Formula	Space group	Theory	Result	observed
TaZn intermetallic	Pm3̄m	r2SCAN	density 13.02 g/cm^3; E_hull (compound itself excluded from the hull) 322 meV per atom; cohesive energy Ec 4.53 eV per atom; density of states at the Fermi level 0.70 per eV per atom	-
AlSbI₆	P1̄	PBE	theoretical energy gap 1.56 eV	-
CaC2-type barium peroxide	-	r2SCAN+rVV10	density 5.74 g/cm^3; cohesive energy Ec 4.81 eV per atom	density 5.43 g/cm³ (tetragonal)
PbBr₂ (lead bromide)	P3̄m1	HSEsol	theoretical energy gap 3.17 eV	PbBr2 (Pnma): optical gap 3.97 eV (8 K, polarized reflectance)